Crystal, Space group, Case, Functional, Calculated band gap [eV], experiment
SrMg3Ge2, Pn-3m, -, DFT (LDA), 0.00, -
Zn3SSe2, I-4m2, +0.8% biaxial strain in the (001) plane, GW (G0W0@r2SCAN), 2.82, -
BaBiO2Cl, I4mm, -, hybrid DFT (HSE06), 2.94, "BaBiO2Cl (Cmcm): band gap 3.71 eV (powder, UV-vis diffuse reflectance)"
Ge3SnC4, P-6m2, -, PBE0, 2.09, -
Fr2RbH3, I4/mmm, -, DFT (r2SCAN), 2.53, -
Ta2Se, P4/nmm, +1.6% uniaxial strain along [100], rVV10, 0.00, "unstrained Ta2Se (P4/nmm): band gap 0 eV (a metal, no gap)"
Ta2Nb2Fe, I4/mmm, -, AM05, 0.00, -
CdAs2, I4122, -1.6% uniaxial strain along [110], DFT (r2SCAN), 0.52, unstrained CdAs2 (I4122): band gap 1.0 eV (298 K)
AlB6N4P3, R3m, +3% biaxial strain in the (0001) plane, hybrid DFT (HSE06), 0.94, -
GaSeCl, P21/m, -, DD-RSH-CAM, 4.08, -
Ba2SrIn4O9, R32, -, DFT-PBEsol, 1.69, -
Ba2SrH3O3Br3, R3, +1% uniaxial strain along [11-20], PBEsol+D3(BJ), 4.01, -
BaSr3Co2Pd2N2, Fmmm, -, hybrid DFT (HSE06), 0.00, -
YInN2, I41/amd, -, TASK, 2.06, -
TaSe2, R-3m, "+3% biaxial strain in the (0001) plane, other dimensions held", HISS, 0.00, "unstrained TaSe2 (phase not stated): band gap 0 eV (a metal, no gap)"
YNi2SiP, Fmm2, -, rMS-RPBEl, 0.00, -
Pb2CdSnS4, R-3m, -, hybrid DFT (HSE06), 0.81, -
CdAgBi, P63mc, on the lattice of SrAgBi, DFT (r2SCAN), 0.00, -
CsK4F5, C2/m, -, DFT-PBEsol, 5.87, -
ScAlN2, P4/nmm, -, DFT (r2SCAN), 0.64, -
BaPdO3, P63mc, -, PBE0, 4.06, -
HfTi3N4, I4/mmm, -, hybrid DFT (HSE06), 0.00, -
Cu2CdHfSe2Te2, Fmm2, +1% biaxial strain in the (001) plane, mTASK, 1.26, -
TiSi2, Cmcm, on the lattice of ZrSi2, DFT-PBEsol, 0.00, "unstrained TiSi2 (C49, Cmcm): band gap 0 eV (metallic, no gap)"
Ir2PbGe, P-6m2, -, AM05, 0.00, -
Cu2CdSiSTe2Se, Cm, +2.4% shear strain between [100] and [010], hybrid DFT (HSE06), 1.26, -
RbKBr2F2, Cmcm, -, optB88-vdW, 1.76, -
Bi2OS2, P4/nmm, +2% biaxial strain in the (001) plane, HSE06+D3, 1.29, "unstrained Bi2OS2 (tetragonal layered, CeOBiS2 type, P4/nmm): band gap 0.99 eV (powder, diffuse reflectance)"
LuScAu2O6, P2/m, on the lattice of ScGaAu2O6, DFT (r2SCAN), 0.71, -
akimotoite (MgSiO3), R-3, -, hybrid DFT (HSE06), 8.14, "MgSiO3 (enstatite, Pbca): band gap 8.8 eV (300 K, normal-incidence specular reflectance)"
CdI2-type HfS2, -, -, evGW0@r2SCAN, 2.17, "band gap 2.02 eV (300 K, transmittance and thermoreflectance)"
Mg5ZnTe2SSe3, P1, -, PBE0, 3.83, -